DFT results

Formula, Space group, Case, Functional, Remark, Result, measured
BaNiF6, R-3m, -, DFT-r2SCAN, -, hole eff. mass (directional harmonic avg.) 4.714 mₑ, -
PtNiAg2Al6, "Amm2, no. 38", -, DFT-r2SCAN, -, formation energy per atom -0.3 eV atom⁻¹, -
SbNi2GaO6, "R3, no. 146", -, DFT-PBEsol, -, calculated Eg^dir 0.269 eV, -
Nb5B6, Cmmm, -2.4% biaxial strain in the (100) plane, mBEEF, -, density of states N(E) averaged over approximately EF ± 0.4 eV 0.252 states/eV per atom, -
Cs6TaNbS8, "P-43m, no. 215", -, DFT-r2SCAN, -, formation energy per atom -1.5 eV atom⁻¹, -
Ti2WPt3, P3m1, at 3 GPa, DFT-PBEsol, "doubtful: the average over energy may be far from the value at the Fermi level itself, and can even change the other way", density of states N(E) averaged over approximately EF ± 0.2 eV 1.095 states/eV per atom, -
Ag2SnGeTe4, Fmm2, -, DFT-PBEsol, without LO-TO splitting, highest Γ-point phonon frequency 215 1/cm, -
Ni6SiSb, P4/mmm, -, BLYP, -, formation energy per atom -0.1 eV atom⁻¹, -
In4PSb3, "R3m, no. 160", "uniaxial ε_[0001] = -2.25%, ε⊥ = 0", DFT-PBEsol, -, "density of states N(E) averaged over approximately EF ± 0.2 eV 0.055 states/eV per atom; strain energy 4.617 meV atom⁻¹; σ (uniaxial, tension positive) -2.038 GPa", -
C16H28N2O2Zn, "C2, no. 5", -, r2SCAN+rVV10, -, mean atomic volume 8 Å³ per atom, "volume 8.84 Å³/atom (110 K, diffraction)"
C13H10N4O5, C2, "+3% biaxial strain in the (010) plane, other dimensions held", HISS, -, calculated Eg^dir 3.552 eV, -
Zn3Cd3S5Se, "P1, no. 1", using the Mg3Zn3S5Se cell parameters, DFT-PBEsol, -, calculated band-gap energy 1.5 eV, -
MnP-type nickel monosilicide, -, +6.75% shear deformation between [001] and [010], MS1, -, density of states N(E) averaged over approximately EF ± 0.2 eV 0.294 states/eV per atom, -
VP, I41md, -, GAM, -, mean atomic volume 12 Å³ per atom, VP (P63/mmc): volume 13.62 Å³/atom (diffraction)
Mo3Ir4Co, "Cmm2, no. 35", -, MACE-MPA-0 (machine-learned potential), -, isotropic shear modulus μ (Hill approximation) 134.5 GPa; Young's modulus (Voigt–Reuss–Hill average) 347.0 GPa; Poisson's ratio (Voigt–Reuss–Hill average) 0.290; polycrystalline P-wave velocity 5.332 km/s; polycrystalline transverse sound velocity 2.901 km/s; θD from elastic constants 395.2 K, -
KFeTa2O6, "Fm-3m, no. 225", -, DFT-r2SCAN, not the ground state, crystal density 7.331 g/cc; mean NN distance 2.150 Å; cell parameter a 7.942 Å; mean distance between the iron site and the 12 closest atoms 2.808 Å, -
Cs3ScBr6, Fm-3m, -, DFT (LDA), -, mean atomic volume 40 Å³ per atom, -
Pb2Mg4SSe5, "P3m1, no. 156", -, DFT (LDA), -, calculated band-gap energy 1.1 eV, -
Pd4Co3Sn2, "C2/m, no. 12", -, DFT-PBEsol, -, mean distance between the cobalt site and the 12 closest atoms 2.720 Å, -
Ga2AlN3, "P3m1, no. 156", ε_biax = +2% in the (0001) plane, GW (G₀W₀@HSE06), -, calculated band-gap energy 4.2 eV, "Ga2AlN3 (alloy, P63mc): band gap 4.09 eV (film, photoluminescence peak)"
Pt4In, "Imma, no. 74", -, DFT-r2SCAN, -, cell parameter a 4.175 Å; lattice parameter b 5.569 Å; c-axis length 14.02 Å; crystal density 18.23 g/cc; mean NN distance 2.709 Å, -
Gd5Pb3C, P-6c2, -, PBE+U, -, cell parameter a 9.297 Å; c-axis length 6.567 Å, -
Na2YScTe4, "P2/m, no. 10", -, B1WC, -, mean atomic volume 29 Å³ per atom, -
Ag3NbS2Se2, "Cmm2, no. 35", -, DFT-HSE06, -, formation energy per atom -0.6 eV atom⁻¹, -
BiInOS2, "P4/nmm, no. 129", -, rev-vdW-DF2, -, formation energy per atom -0.9 eV atom⁻¹, -
NiAgCuAl, "Pmmm, no. 47", -, PET-MAD-S 1.6 (machine-learned potential), -, mean atomic volume 13 Å³ per atom, -
PdZn2Al, P63/mmc, -, OFR2, -, density of states N(E) averaged over approximately EF ± 0.2 eV 0.227 states/eV per atom, -
ZrTaC2, "P-3m1, no. 164", -, DFT-HSE06, -, calculated band-gap energy 0.0 eV, -
RbAgF6, "R-3, no. 148", -, MN15-L, doubtful, average electron effective mass 4.08 mₑ, -
La5InSe4, I4/m, +1% uniaxial strain along [110], DFT-r2SCAN, -, mean atomic volume 30 Å³ per atom, -
VWMnGe, "F-43m, no. 216", -, PBEsol+SOC, not the ground state; doubtful, density of states N(E) averaged over approximately EF ± 0.2 eV 0.829 states/eV per atom, -
NaInSe2, "I-42d, no. 122", -, DFT-r2SCAN, -, mean atomic volume 30 Å³ per atom, NaInSe2 (R-3m): volume 23.79 Å³/atom (diffraction)